Simulation summary

Q: What does DFT-r2SCAN give for Ba5TlGe2 (#140)?
A: The volume is 40.8 Å³ per atom.

Q: What does HSEsol give for Na2ThS3 (#15)?
A: The calculated least direct gap is 3.36 eV, the density is 4.43 g/cm³ and the energy above competing phases is 8 meV/atom.

Task: estimate the r2SCAN+rVV10 result for MnPdBi (F-43m).
Answer: density 9.67 g/cm³, energy above competing phases 80 meV/atom, cohesive energy 3.77 eV/atom and states at Fermi level 0.29 per eV per atom

Task: estimate the DFT-HSE06 result for NaMg(SO4)F (#15).
Answer: magnetic moment 0.00 μB per atom

Task: estimate the DFT-r2SCAN result for antifluorite Na2O.
Answer: electronic permittivity by r2SCAN 2.85

Experimentally, LaRhO3 (Pnma) has a volume of 12.43 Å³/atom (294 K, diffraction).
Task: estimate the r2SCANh result for LaRhO3 (Pnma).
Answer: volume 12.4 Å³ per atom

Q: What does DFT-r2SCAN give for Th2Fe2Co9Ni6 (#166)?
A: The largest atomic moment is 2.92 μB, the magnetisation is 1.06 T, the size of the spin polarisation at Fermi level is 55 % and the lead of parallel spins over the best other order is 166 meV per magnetic atom.

Task: estimate the DFT-r2SCAN result for SrGeN2 (P21/c).
Answer: density 5.14 g/cm³, energy above competing phases 30 meV/atom and cohesive energy 4.52 eV/atom

Task: estimate the DFT-r2SCAN result for LaCdPb (#189).
Answer: density 8.61 g/cm³, energy above competing phases 45 meV/atom, cohesive energy 3.15 eV/atom and states at Fermi level 0.73 per eV per atom

Task: estimate the r2SCAN+rVV10 result for VMoS4 (#187) (remark: the magnetic order is undecided).
Answer: magnetic moment 0.16 μB per atom

Q: What does r2SCAN+rVV10 give for Mn5Rh4Te4 (#215) (remark: the magnetic order is undecided)?
A: The largest atomic moment is 4.05 μB, the magnetisation is 0.65 T, the size of the spin polarisation at Fermi level is 57 % and the lead of parallel spins over the best other order is -58.2 meV per magnetic atom.

Task: estimate the r2SCAN+U result for Mn(PO4)F (P-1).
Answer: volume 11.2 Å³ per atom

Q: What does r2SCAN+rVV10 give for Cs2LiSbBr6 (#225)?
A: The volume is 33.1 Å³ per atom.

Q: What does DFT-r2SCAN give for Y2Ti2O5Se2 (#139)?
A: The density is 4.89 g/cm³, the energy above competing phases is -7 meV/atom and the cohesive energy is 6.45 eV/atom.

Task: estimate the DFT-HSE06 result for CaGeN2 (I-42d).
Answer: calculated band gap 4.09 eV

Q: What does r2SCAN+rVV10 give for Tl6GeI10 (#163)?
A: The formation energy is -0.59 eV per atom.